Simulation summary

Cu-Co-Al compound CuCoAl₂ (P4/mmm, tetragonal) by revPBE => bulk modulus 143 GPa
Bi2WO6 (Aea2), +1.6% uniaxial strain along [001] by DFT-PBEsol => lattice constant a 5.458 Å, lattice constant b 16.44 Å, lattice constant c 5.563 Å, density 9.286 g/cm³, mean distance to the nearest neighbour 1.994 Å, shortest distance from W to its first shell of neighbours 1.800 Å [measured: Bi2WO6 (Aea2): a = 5.461 Å (nanostructure, powder XRD, on the paper's own axes); unstrained Bi2WO6 (Pca21): density = 9.5 g/cm³]
CGe₂Si (Pmm2, orthorhombic) by DFT-r2SCAN => lowest optical phonon at the zone centre (negative if imaginary) 142.5 cm⁻¹
BP (P63/mmc) by rev-vdW-DF2 => bulk modulus 72 GPa [measured: BP (F-43m): bulk modulus = 175 GPa (polycrystal, 298 K)]
Rb3La2P3 (R-3m) by PET-OMAD-S (machine-learned potential) => energy of formation -0.5 eV per atom
β-iron monoboride, -1% equibiaxial strain in (001) by DFT-PBE => volume 8 Å³ per atom [measured: unstrained FeB (Pnma): volume = 8.23 Å³/atom (300 K, diffraction)]
C₆PbSi₅ (P3m1, trigonal) by GFN1-xTB (tight binding) (remark: without LO-TO splitting) => top optical phonon 882 cm⁻¹
YSc₂AlN₄ (yttrium scandium aluminum nitride) (Fmmm, orthorhombic) by WC (remark: doubtful: the gap is so narrow that the bands may be inverted) => mean electron mass 0.18 electron masses
Mn-Fe-Co-Ni compound MnFeCoNi₉ (P4mm, tetragonal) by DFT-PBEsol => calculated band gap 0.0 eV
B₂C₂La (P4/mbm, tetragonal), +1.5% strain applied along the [110] axis by DFT-PBEsol => volume 11 Å³ per atom [measured: unstrained B2C2La (P4/mbm): volume = 11.55 Å³/atom (diffraction)]
K₃GaSe₃ (potassium gallium selenide) (P2₁/c, monoclinic), -3% equibiaxial strain in (010) by DFT-PBE => hole mass (harmonic mean over directions) 2.539 m_e, energy relative to the unstrained cell 6.477 meV/atom, mean in-plane stress, positive in tension -0.965 GPa
Hf2TiCN2 (Imm2), +1.5% biaxial strain in the (001) plane by DFT-r2SCAN => longest distance from N to its first shell of neighbours 2.279 Å, strain normal to the (001) plane -0.789 %
Pb₂BiTaO₆ (lead bismuth tantalum oxide) (I4/m, tetragonal) by DFT-PBE => calculated smallest direct gap 1.800 eV
BrCl₂La (Pm, monoclinic), +1.5% strain applied along the [100] axis by DFT-PBE => energy relative to the unstrained cell 0.568 meV/atom, uniaxial stress, positive in tension 0.411 GPa
ZrPdSi2 (Pmn21) by PET-OMat-S (machine-learned potential) => volume 16 Å³ per atom
SiGe2N4 (I-42d), -1.5% biaxial strain in the (001) plane by DFT-PBEsol => strain normal to the (001) plane 1.704 %
ordered CuCl₀.₂₅I₀.₇₅ (Cm, monoclinic), pressure: 1 GPa by vdW-DF => hole mass (harmonic mean over directions) 0.728 m_e
SrPbTi₂O₆ (strontium lead titanium oxide) (P4/mmm, tetragonal), +0.75% equibiaxial strain in (001) by DFT-PBE => energy relative to the unstrained cell 1.230 meV/atom, mean in-plane stress, positive in tension 2.355 GPa
ZrSnTe₄ (zirconium tin telluride), two-dimensional (2D) nanosheet by revPBE => work function 5.2 eV
ordered Al₀.₇₅Ga₀.₂₅N (Pm-3m, cubic), pressure: 6 GPa by r²SCAN+D3(BJ) => calculated band gap 2.7 eV [measured: Al0.75Ga0.25N (alloy, wurtzite, P63mc): band gap = 5.25 eV (film, 300 K, deep-UV photoluminescence)]
Zn₅Ge (zinc germanide) (R32, rhombohedral), +0.75% equibiaxial strain in (0001) by DFT-PBE => strain normal to the (0001) plane -1.015 %
ordered In₀.₈₇₅Ga₀.₁₂₅As₀.₇₅Sb₀.₂₅ (Pm, monoclinic), -0.8% equibiaxial strain in (100) by PET-OMat-S (machine-learned potential) => volume 30 Å³ per atom
Hf₂N₄Si (Fd-3m, cubic), +2% equibiaxial strain in (111) by DFT-r2SCAN => lattice constant a 8.707 Å, density 8.882 g/cm³, mean distance to the nearest neighbour 1.945 Å, shortest distance from Hf to its first shell of neighbours 2.196 Å, longest distance from Hf to its first shell of neighbours 2.200 Å, strain normal to the (111) plane -1.166 %
AsGaIn₂P₂ (P3m1, trigonal) by DFT-r2SCAN => calculated smallest direct gap 0.436 eV
AsClMgZn (P3m1, trigonal), pressure: 4.5 GPa by LAK => volume 22 Å³ per atom
anti-PbCl2-type rubidium sulphide by HSE06@PBE => calculated band gap 3.1 eV
BeCd₃S₂Se₂ (P3m1, trigonal) by DFT-HSE06 => calculated smallest direct gap 1.981 eV
GaS (gallium(II) sulfide) (R-3m, rhombohedral) by HSEsol => calculated band gap 2.3 eV [measured: GaS (3-layer polytype, R-3m): band gap = 2.55 eV (film, room-temperature photoluminescence)]
2H delafossite cuprous aluminate by DFT-PBEsol => lattice constant a 2.850 Å, lattice constant c 11.29 Å, density 5.127 g/cm³, mean distance to the nearest neighbour 1.868 Å, shortest distance from Cu to its first shell of neighbours 1.855 Å, longest distance from Cu to its first shell of neighbours 1.855 Å [measured: a = 2.863, c = 11.314 Å (delafossite, 2H); CuAlO2 (rhombohedral, R-3m): density = 5.104 g/cm³ (X-ray)]
Ge₂Ni₅PtSi₄ (Pm, monoclinic), +1.5% equibiaxial strain in (010) by DFT-PBEsol => density of states within about 0.4 eV of the Fermi level 0.294 states/eV per atom, mean in-plane stress, positive in tension 2.418 GPa
Au-Sn-In compound AuSn₂In₂ (C222, orthorhombic) by r²SCAN+D3(BJ) => volume 25 Å³ per atom
Sn3PtTe8 (P-3m1) by rVV10 => energy of formation -0.2 eV per atom